DFT results

compound & space group & system & experiment & functional & remark & calculated band gap [eV] \\
\hline
monoclinic Ge2 Mg2 S2 Se1 Te1 & Cm & - & - & r²SCAN & - & 0.94 \\
Ruddlesden-Popper Sr2TiO4 & I4/mmm & (001) surface, 6.3 Å film & bulk Sr2TiO4 (I4/mmm): band gap = 3.25 eV (powder, photoelectrochemical photocurrent spectrum) & GGA-PBEsol & - & 1.91 \\
PdSn & P63/mmc & (10-10) surface, 10.6 Å film & bulk PdSn (B31, Pnma): band gap = 0 eV (a metal, no gap) & HSE & - & 0.00 \\
Pt4Ag & - & (101) film, about 10 Å thick ({531} on the underlying cubic axes), with Rh for the outermost Pt & - & HISS & - & 0.00 \\
RbTlI2 & R3m & (11-20) surface, 12.3 Å film & - & HSE & - & 3.58 \\
GeSe & R-3m & sheet, 2 layers & GeSe (Pnma): band gap = 1.26 eV (nanostructure, 4 layers, diffuse reflectance) & HSE & - & 0.94 \\
GaAlNP & Pmc21 & (110) surface, 15.2 Å film & - & HISS & - & 2.24 \\
Ni2Cu3Al2In3 & Cm & - & - & HISS & - & 0.00 \\
(100)-oriented tetragonal Ag1 Ca1 Pd1 Si2 surface & I$\bar{4}$m2 & 10.5 Å thick film & - & HSE & - & 0.00 \\
(10$\bar{1}$0)-oriented rhombohedral Al2 Co3 Mo3 surface & R32 & 10.0 Å thick film & - & HSE & - & 0.00 \\
tetragonal Mo1 P1 & I4$_{1}$md & - & Mo1 P1 (P-6m2): band gap = 0 eV (a metal, no gap) & BEEF-vdW & - & 0.00 \\
orthorhombic Ga1 Mg2 Sn1 Sr2 & Pmc2$_{1}$ & - & - & HSE & - & 0.00 \\
monoclinic Sn1 Te4 Y2 & C2/m & - & - & r²SCAN & - & 0.70 \\
monoclinic Cd2 Hg1 Mg3 Te6 & Cm & - & - & evGW0@r2SCAN & - & 2.11 \\
(11$\bar{2}$0)-oriented rhombohedral C2 Cr1 Ta1 V1 surface & R3m & 7.4 Å thick film & - & GGA-PBEsol & - & 0.00 \\
(10$\bar{1}$0)-oriented hexagonal Al3 Ca3 Pt1 Sn2 surface & P$\bar{6}$2m & 12.5 Å thick film & - & HISS+SOC & - & 0.00 \\
tetragonal Fe1 Ge1 Hf1 & P4/nmm & - & - & GGA-PBEsol & - & 0.00 \\
(010)-oriented orthorhombic F5 Rb2 Ti1 surface & Immm & 12.6 Å thick film & - & r2SCAN+D3(BJ)-ATM & - & 0.00 \\
(10$\bar{1}$0)-oriented trigonal Co3 Fe2 Ge1 surface & P$\bar{3}$m1 & 3.4 Å thick film & - & r²SCAN & - & 0.00 \\
(110)-oriented orthorhombic N1 Rh1 Zr3 surface & Cmcm & 6.2 Å thick film & - & HSE & - & 0.00 \\
(110)-oriented monoclinic Cr1 Rh2 Te4 surface & C2/m & 7.5 Å thick film & - & HISS & - & 0.00 \\
(100)-oriented monoclinic In2 Se1 surface & C2/m & 9.1 Å thick film & - & HSE & doubtful & 0.22 \\
(100)-oriented orthorhombic As2 In5 P1 Sb2 surface & Imm2 & 6.6 Å thick film & - & HISS+SOC & - & 1.00 \\
Pd2AuGa2 & P4/mbm & (100) surface, 7.1 Å film & - & HSE & - & 0.00 \\
monoclinic Pt3 S5 Te1 & Cm & - & - & HSE06+D3(BJ) & doubtful & 0.36 \\
RbScTe2 & P63/mmc & (11-20) surface, 8.5 Å film & - & GAM & - & 1.26 \\
La2Pd4P3 & I-4m2 & - & - & r2SCAN+SOC & - & 0.00 \\
La4Te3S & R-3m & (11-20) surface, 10.9 Å film & - & HSE & - & 0.00 \\
triclinic Ba2 Ca1 S1 Se3 Sr1 & P1 & - & - & r²SCAN & - & 2.37 \\
PbSnS2 & P21/c & - & PbSnS2 (Pnma): optical gap = 1.05 eV & GW (G0W0 from r2SCAN) & - & 1.36 \\
TeSe2 & C2 & sheet, 2 layers & - & HISS & - & 2.48 \\
BaPdIn & C2/m & (010) surface, 9.5 Å film & - & r²SCAN & - & 0.00 \\